Q: What does HSE06 hybrid DFT give for neutral B(N) in r-BN in R3m, No. 160 (64-atom host supercell) (remark: doubtful)?
A: The calculated largest spacing between adjacent energy levels near the Fermi level is 2.504 eV.
In experiments on undoped BN (3-layer polytype, R3m), the optical gap is 5.95 eV (8 K, micro-photoluminescence).